[GW (G0W0 from PBE)] β-gallium selenide (No. 194): calculated lowest direct bandgap = 1.793 eV; vs experimental value: smallest direct gap = 1.97 eV (powder, diffuse reflectance)
[PET-OMAD-S (machine-learned potential)] Y2Sc2GaN5 (R3m): Voigt–Reuss–Hill shear modulus = 93.49 GPa, Young's modulus (Voigt–Reuss–Hill average) = 240.1 GPa, C11 = 339.1 GPa, C12 = 129.5 GPa, C13 = 90.09 GPa, C33 = 369.1 GPa